Simulation summary

Crystal; Symmetry; expt.; Method; Result
Ac1 Na1 O3 Pd1; Immm, orthorhombic; -; HSE06; "computed least direct gap 2.25 eV; computed band gap with spin-orbit coupling 1.75 eV; computed least direct gap with spin-orbit coupling 2.27 eV"
CuBr2·4H2O; P21/c; -; HSE06; computed least direct gap 2.89 eV
Cr1 F6 Na1 Pb1; P-31c, trigonal; -; r2SCAN+U; "computed least direct gap 3.78 eV; computed band gap with spin-orbit coupling 3.49 eV"
F1 Rb1 S2 Th1; P21/m, monoclinic; -; r2SCAN+rVV10; "computed least direct gap 3.41 eV; computed band gap with spin-orbit coupling 3.36 eV"
titanium niobium oxide; Cm, monoclinic; -; HSE06; "computed least direct gap 3.77 eV; computed band gap with spin-orbit coupling 3.52 eV"
wolframite-type scandium tantalate; -; -; GW (G0W0@r2SCAN); "computed least direct gap 6.35 eV; quasiparticle weight at valence top 0.76; quasiparticle weight at conduction bottom 0.80; computed band gap with spin-orbit coupling 6.34 eV; computed least direct gap with spin-orbit coupling 6.34 eV"
Na3Th(PO4)(P2O7); P-1; -; HSE06; "computed least direct gap 7.18 eV; computed band gap with spin-orbit coupling 7.05 eV; computed least direct gap with spin-orbit coupling 7.18 eV"
Ag2 Al1 F6 K1; R-3, rhombohedral; -; HSE06; "computed least direct gap 4.57 eV; computed band gap with spin-orbit coupling 4.41 eV; computed least direct gap with spin-orbit coupling 4.41 eV"
La1 N4 Pa1 Sr2; P2/m, monoclinic; -; HSE06; "computed least direct gap 1.70 eV; computed band gap with spin-orbit coupling 1.50 eV; computed least direct gap with spin-orbit coupling 1.50 eV"
Mn1 O12 Ti1 V4; C2, monoclinic; -; HSE06; computed least direct gap 2.23 eV
Ac2 K2 O10 Ti3; I4/mmm, tetragonal; -; r2SCAN; "computed least direct gap 2.52 eV; computed band gap with spin-orbit coupling 2.41 eV"
NH4VBP2O8(OH); P21/c; -; HSE06; computed least direct gap 3.43 eV
ordered Ta0.5Nb0.5O2; C2/m, monoclinic; -; HSE06; "computed least direct gap 1.15 eV; computed band gap with spin-orbit coupling 0.84 eV; computed least direct gap with spin-orbit coupling 1.15 eV"
Cu1 Mg2 Nb2 O8; C2/c, monoclinic; -; HSE06; computed least direct gap 3.37 eV
calcium molybdate; C2/m, monoclinic; "CaMoO4 (I41/a): band gap 3.87 eV (powder, optical band gap); CaMoO4 (tetragonal scheelite, I41/a): band gap 3.79 eV (powder, UV-vis diffuse reflectance)"; HSE06; "computed least direct gap 5.52 eV; computed band gap with spin-orbit coupling 5.52 eV"
Zn4V2O9; P21; -; HSE06; "computed least direct gap 4.01 eV; computed band gap with spin-orbit coupling 3.99 eV"
Ag1 F6 Fr2 Ni1; I4/mmm, tetragonal; -; HSE06; "computed least direct gap 1.89 eV; computed band gap with spin-orbit coupling 1.76 eV"
Hg1 Se4 Sn1 Tl2; I-42m, tetragonal; band gap 1.26 eV; GW (G0W0@r2SCAN); "computed least direct gap 1.53 eV; quasiparticle weight at valence top 0.77; quasiparticle weight at conduction bottom 0.79; computed band gap with spin-orbit coupling 1.30 eV; computed least direct gap with spin-orbit coupling 1.30 eV"
Na4Sn2Si3O12; R-3c; -; HSE06; "computed least direct gap 5.22 eV; computed band gap with spin-orbit coupling 5.22 eV; computed least direct gap with spin-orbit coupling 5.22 eV"
BaSrSi; Pnma; -; HSE06; "computed least direct gap 0.91 eV; computed band gap with spin-orbit coupling 0.91 eV"
Cu(C2SO4F3)2·4H2O; P-1, triclinic; -; r2SCAN+U+rVV10; computed least direct gap 3.07 eV
Ga1 Sb3 Sn1 Zn1; Imm2, orthorhombic; -; HSE06; "computed least direct gap 0.32 eV; computed band gap with spin-orbit coupling 0.12 eV; computed least direct gap with spin-orbit coupling 0.12 eV"
β-lead orthovanadate; -; -; r2SCAN; "computed least direct gap 3.27 eV; computed band gap with spin-orbit coupling 3.11 eV"
Rb7O2Cl3; I4/mmm; -; HSE06; "computed least direct gap 1.71 eV; computed band gap with spin-orbit coupling 1.71 eV"